DFT results

Compound, Space group, Theory, V/N [Å³/atom], experiment
Mo3P (trimolybdenum phosphide), "I-42m, No. 121", PBE, 14.6, "volume 14.46 Å³/atom (173 K, diffraction)"
SrAuBi, P4/nmm, r2SCAN+rVV10, 29.6, SrAuBi (P63/mmc): volume 28.80 Å³/atom (diffraction)
GaBaF5, "P2_12_12_1, No. 19", r2SCAN, 13.9, volume 14.02 Å³/atom (diffraction)
Pb2CdB2O6, "R-3, No. 148", vdW-DF3-opt2, 15.3, -
Ge3As2, "C2/m, No. 12", r2SCAN, 25.0, -
SnCuPdRh, "F-43m, No. 216", r2SCAN, 15.0, -
CaIr3B2, P6/mmm, r2SCAN, 13.3, -
TiGe3O8, "P-4m2, No. 115", r2SCAN+rVV10, 12.1, -